We ran DFT (PBEsol) on Mo2Ga5 [P4/mbm] and found that its calculated bandgap energy is 0.0 eV.
When a sheet of romarchite (tin monoxide) (3-layer-thick film) is calculated with PBE+D3(BJ), the calculated bandgap energy is 0.4 eV. In the lab, SnO (P4/nmm) shows an optical gap of 4.2 eV (nanostructure, 1 layer, electron energy-loss onset).
When the monoclinic ordered GaP0.4As0.4Sb0.2(010) surface [Cm] (6.0 Å thick) is calculated with PBE0@PBE, the calculated bandgap energy is 1.5 eV.
When the rock salt zinc oxide(001) surface [Fm-3m] (10.7 Å thick) is calculated with DFT (PBEsol), the calculated bandgap energy is 0.8 eV. Experiment gives bulk ZnO (hexagonal) a band gap of 3.3 eV (4 K, direct).
We ran DFT (PBE) on rhombohedral ZrSiC2 [R3m] and found that its calculated bandgap energy is 1.0 eV.
We ran HSE06+D4 on the (11-20) surface of Ga2In3As5 [R3m] (8.4 Å film) and found that its calculated bandgap energy is 1.6 eV.
When the orthorhombic CoNiGeSi(110) surface [Pmm2] (4.4 Å thick) is calculated with DFT (LDA), the calculated bandgap energy is 0.0 eV.
We ran HSE06@PBE on monoclinic GeSi2O6 [C2] and found that its calculated bandgap energy is 6.3 eV.
When triclinic ordered YGaAl0.5In0.5N3 [P1] is calculated with HSE06@PBE, the calculated bandgap energy is 3.2 eV.
When the (110) surface of CrNbO4 [I41md] (9.4 Å film) is calculated with DFT (PBE), the calculated bandgap energy is 0.8 eV. As measured, bulk CrNbO4 (alloy, P42/mnm) has a band gap of 2.39 eV (UV-vis diffuse reflectance).
We ran DFT (r2SCAN) on the orthorhombic TaW2Mo(010) surface [Cmm2] (11.3 Å thick) and found that its calculated bandgap energy is 0.0 eV.
When rhombohedral ordered AlP0.5Sb0.5 [R3m] is calculated with hybrid DFT (HSE06), the calculated bandgap energy is 1.1 eV.